First-principles data

PdNiSi2 [Pmc21, no. 26]
functional: PET-OMat-S (machine-learned potential)
volume: 13.5 Å³ per atom

InGaN2 [P3m1, no. 156]
functional: GFN1-xTB (tight binding)
volume: 15.0 Å³ per atom

PtCo2NiAl4 [P4/mmm, no. 123]
functional: DFT (PBE)
volume: 12.5 Å³ per atom

LaY2S3 [Immm, no. 71]
functional: DFT (PBE)
volume: 22.5 Å³ per atom

B2 MgAu [Pm-3m, no. 221]
functional: EAM (force field)
volume: 19.1 Å³ per atom
expt.: volume 17.31 Å³/atom (diffraction)

Ca2HfSnO6 [I4/m, no. 87]
functional: MACE-MPA-0 (machine-learned potential)
volume: 13.1 Å³ per atom

Ba3SrS4 [Pm-3m]
functional: PET-OMAD-S (machine-learned potential)
volume: 30.7 Å³ per atom

MgSiO3 [C2/m, no. 12]
functional: rigid-ion Morse (force field)
volume: 9.5 Å³ per atom
expt.: MgSiO3 (Pbca): volume 10.39 Å³/atom (diffraction)

vacancy-ordered double perovskite Cs2SnCl6 [Fm-3m]
functional: CHGNet 0.3.0 (machine-learned potential)
volume: 35.1 Å³ per atom
expt.: volume 30.77 Å³/atom (diffraction)

Zn3S2Se [Imm2, no. 44]
functional: DFT (PBEsol)
volume: 20.2 Å³ per atom

zircon (ZrSiO4)
functional: DFT (PBEsol)
volume: 10.9 Å³ per atom
expt.: volume 10.88 Å³/atom (diffraction)

SnPb3S4 [Pm-3m, no. 221]
functional: DFT (LDA)
volume: 24.6 Å³ per atom

Mg [R-3m, no. 166]
functional: EAM (force field)
volume: 22.7 Å³ per atom
expt.: Mg (P63/mmc): volume 23.79 Å³/atom (diffraction)

AlIn3Ga2N6 [P1, no. 1]
functional: DFT (PBE)
volume: 13.5 Å³ per atom

Bi5SbTe9 [Cm, no. 8]
functional: PBE+D3(BJ)
volume: 33.3 Å³ per atom

C [R-3m, no. 166]
functional: rev-vdW-DF2
volume: 9.0 Å³ per atom
expt.: C (Fd-3m): volume 5.67 Å³/atom (diffraction)

Na2SbNbO6 [Fm-3m, no. 225]
functional: SevenNet-0 (machine-learned potential)
volume: 12.7 Å³ per atom

PbRuO4 [P-421m, no. 113]
functional: MACE-MPA-0 (machine-learned potential)
volume: 13.0 Å³ per atom

Cu2AlInSe4 [I-4]
functional: DFT (LDA)
volume: 22.2 Å³ per atom

Sc2In2AlN5 [C2/m, no. 12]
functional: DFT (PBEsol)
volume: 11.2 Å³ per atom

Ta3Nb4W [Pmmm, no. 47]
functional: DFT (LDA)
volume: 17.0 Å³ per atom

Ga2Se2S [P1, no. 1]
functional: DFT (PBE)
volume: 24.9 Å³ per atom

eta2-AlCu [C2/m, no. 12]
functional: DFT (r2SCAN)
volume: 13.7 Å³ per atom
expt.: volume 14.03 Å³/atom (diffraction)

CsSnICl2 [P4/mmm, no. 123]
functional: optB88-vdW
volume: 40.2 Å³ per atom